Computed values

Crystal & Space group & System & Method & Computed direct band gap [eV] & observed \\
\hline
CoGa2O4 & Fd-3m & +2% uniaxial strain along [110] & DFT (PBEsol) & 0.605 & - \\
CdHgSTe & R3m & +3% biaxial strain in the (0001) plane & HSE06 hybrid DFT & 0.226 & - \\
wurtzite cadmium monosulfide & - & - & PBE0@PBE & 2.677 & band gap 2.42 eV (bulk) \\
zirconium(IV) silicate & I-4m2, no. 119 & - & r2SCAN meta-GGA & 4.020 & - \\
Ti$_2$ZrHfO$_8$ & Cm, no. 8 & uniaxial strain ε = -3% along [010] & SCAN & 3.876 & - \\
V$_2$LiNaO$_4$ & P-3m1, no. 164 & at the lattice parameters of NaLiNb$_2$O$_4$ & GW (G0W0@PBE) & 1.392 & - \\
Zn$_2$Hg$_3$MgS$_6$ & P3m1, no. 156 & uniaxial strain ε = -1.5% along [0001] & HSE06@PBE & 1.274 & - \\
gallium mononitride & P6$_3$/mmc, no. 194 & - & RPBE & 1.108 & GaN (wurtzite, P63mc): band gap 3.4 eV (optical) \\
aluminum(III) oxide & R3m, no. 160 & uniaxial strain ε = +2.4% along [0001] & HSE06@PBE & 5.676 & unstrained Al2O3 (α, R-3c): band gap 8.7 eV (single crystal) \\
WZrLi$_2$O$_6$ & R3, no. 146 & - & DFT (PBE) & 3.332 & - \\
SnZrPb$_2$O$_6$ & R3m, no. 160 & - & HSE06@PBE & 4.527 & - \\
Al$_4$P$_2$AsSb & Cm, no. 8 & - & r2SCANh & 1.673 & - \\
Hf3S4Se2 & P-3m1 & +1.5% biaxial strain in the (0001) plane, other dimensions held & HSE06@PBE & 2.360 & - \\
BaCaHf$_2$O$_6$ & #123 & - & PBE0@PBE & 6.246 & - \\
Bi$_4$PO$_4$Br & C2/m, no. 12 & - & HSE06 hybrid DFT & 1.003 & - \\
rock-salt BaS & Fm-3m & - & TASK & 3.821 & smallest direct gap 3.94 eV (NaCl structure, 2 K, at X) \\
LiBO2 & P21/c & -1% biaxial strain in the (001) plane & HSE06@PBE & 7.426 & unstrained LiBO2 (P21/c): optical gap 7.56 eV (vacuum-UV transmission cutoff) \\
SnTiSr$_2$O$_6$ & P4/mmm, no. 123 & uniaxial strain ε = +0.5% along [100] & DFT (PBEsol) & 3.017 & - \\
HfTi3O8 & Cm & -3.6% biaxial strain in the (001) plane & DFT (PBEsol) & 3.261 & - \\
SiC3 & P-4m2 & +4.5% biaxial strain in the (001) plane, other dimensions held & HSE06 hybrid DFT & 2.695 & - \\
silver copper selenide & Cmcm, no. 63 & +5.4% [001]/[100] shear strain & mBJ & 0.343 & - \\
InOH & Fddd, no. 70 & - & HSE06@PBE & 3.362 & - \\
BiCuK$_2$I$_6$ & Fm-3m, no. 225 & - & HSE06 hybrid DFT & 1.977 & - \\
HfGeO4 & P-4m2 & - & HSE06 hybrid DFT & 2.449 & - \\